Crystal; Space group; System; Functional; Remark; Result; experimental value
SnS; Pnma; -; MS0; -; calculated band-gap energy 1.01 eV; band gap 1.05 eV (alpha-SnS, orthorhombic Pnma)
Ti-V compound Ti2V; P-3m1, no. 164; -; DFT (PBEsol); -; formation energy from the elements 0.10 eV atom⁻¹; -
anatase-type O2Zr; -; -; hybrid DFT (HSE06); -; average volume per atom 14.2 Å^3/atom; O2Zr (P21/c): volume 11.88 Å³/atom (diffraction)
Sc-Rh-Ag compound Sc3Rh2Ag; P4/mmm, no. 123; -; DFT (r2SCAN); -; room-temperature resistivity 12.6 uOhm cm; -
scandium hafnium nitride Sc2HfN2; R-3m, no. 166; -; DFT (LDA); -; average volume per atom 13.5 Å^3/atom; -
AlBiLiO6Sc; R3, no. 146; [1-100] axis strained uniaxially by +3%; DFT (PBEsol); doubtful; "average ε∞ 5.336; zero-frequency electronic refractive index (directional average) 2.310"; -
yttrium zirconium tantalum oxide YZrTaO6; P42nm, no. 102; -; DFT (PBEsol); without LO-TO splitting; highest optical phonon frequency at Γ 808 1/cm; -
Bi2In2O3S3; P1, no. 1; -; r2SCAN+D3(BJ); -; harmonic average of the effective mass of holes over crystal directions 1.186 mₑ; -
ordered In0.6Al0.4As0.2Sb0.8; R3m, no. 160; under biaxial strain of -1.5% in the (0001) plane; DFT (PBEsol); -; average volume per atom 30.4 Å^3/atom; -
ordered Mg0.4Cd0.6S0.4Se0.6; R3m, no. 160; -; PET-OMAD-S (machine-learned potential); without LO-TO splitting; highest optical phonon frequency at Γ 353 1/cm; -
silver titanium tin carbide AgTi4SnC2; P-6m2, no. 187; -; rev-vdW-DF2; doubtful: it includes the strain energy of another functional's geometry; formation energy from the elements -0.67 eV atom⁻¹; -
Mo2IrNi; Pmmm; -; DFT (PBEsol); without LO-TO splitting; highest optical phonon frequency at Γ 249 1/cm; -
Hf-V-W compound Hf2VW; Fm-3m, no. 225; -; PET-OMat-S (machine-learned potential); -; formation energy from the elements 0.14 eV atom⁻¹; -
K2NaLiSSe; Pmm2; -; v2-sregTM; -; calculated band-gap energy 2.69 eV; -
zinc tin oxide Zn2SnO4; Cmmm, no. 65; -; CAM-B3LYP; -; average volume per atom 11.8 Å^3/atom; -
Ta-Nb-Mn compound TaNb2Mn3; P4/mmm, no. 123; -; LDA (VWN); -; density of states N(E) averaged over approximately EF ± 0.2 eV 0.354 states/eV per atom; -
Ca3Ag2Al; P4/mmm; -; hybrid DFT (HSE06); without LO-TO splitting; highest optical phonon frequency at Γ 212 1/cm; -
ordered ZnS0.25Se0.25Te0.5; P-42m, no. 111; -; GW (G0W0@HSE06); -; calculated band-gap energy 2.27 eV; -
InLa2SbTe6; Cm, no. 8; -; optB86b-vdW; -; calculated minimum direct band gap 0.787 eV; -
Ru-Au compound RuAu3; P-6m2, no. 187; -; SevenNet-0 (machine-learned potential); -; formation energy from the elements 0.28 eV atom⁻¹; -
AgGeInSTe3; P1, no. 1; -; DFT (PBEsol); -; mean Te–neighbor distance (3 nearest neighbors) 2.717 Å; -
Ca-La-Cu compound CaLaCu4; Imm2, no. 44; -; HISS; -; density of states N(E) averaged over approximately EF ± 0.2 eV 0.429 states/eV per atom; -
ordered Ba0.5Sr0.5O; P4/mmm, no. 123; -; DFT (PBEsol); doubtful: the cell and its end members may not have kept one structure; energy relative to the composition-weighted average of BaO and SrO in their Fm-3m forms 46.31 meV per atom; -
Ta-Al-Co compound Ta2AlCo5; C222, no. 21; -; PBEsol+SOC; doubtful: it includes the strain energy of another functional's geometry; energy relative to the composition-weighted average of TaAl3 and TaCo3 in their I4/mmm forms -40.97 meV per atom; -
strontium aluminum phosphide SrAl2P2; P63/mmc, no. 194; -; TASK; -; calculated minimum direct band gap 2.337 eV; -
Ge9C5; R3m; -; DFT (PBEsol); -; formation energy from the elements 0.43 eV atom⁻¹; -
Ba2SrPbPt2O6; Cm; -; hybrid DFT (HSE06); without LO-TO splitting; highest optical phonon frequency at Γ 604 1/cm; -
Al4As3GaN2; R3m, no. 160; +1.5% biaxial strain in (0001), no Poisson relaxation; PET-MAD-S 1.6 (machine-learned potential); -; "strain energy per atom 4.860 meV per atom; ⟨σ∥⟩ (tension positive) 2.889 GPa"; -
O2S; Aea2, no. 41; at p = 1 GPa; HSE06+D3; -; lowest Γ-point phonon frequency excluding acoustic modes (imaginary reported as negative) 57.83 1/cm; -
RbAlSbH; R3m; -; DFT (r2SCAN); -; formation energy from the elements -0.45 eV atom⁻¹; -
ordered Ge0.1Si0.9; R3m, no. 160; -; PET-MAD-S 1.6 (machine-learned potential); without LO-TO splitting; highest optical phonon frequency at Γ 507 1/cm; -
Ir-Pt-Al compound IrPtAl2; Cmmm, no. 65; -; hybrid DFT (HSE06); -; formation energy from the elements -1.12 eV atom⁻¹; -